[the RPA on formation and cohesion (on PBEsol's orbitals)] Sc2SbAs (R-3m): RPA formation energy = -1.26 eV/atom, RPA cohesive energy = 4.45 eV/atom
[r2SCAN] ordered Zr0.5Ti0.5F3 (Fm-3m): V/N = 17.3 Å3/atom [experiment: volume = 17.29 Å³/atom (diffraction)]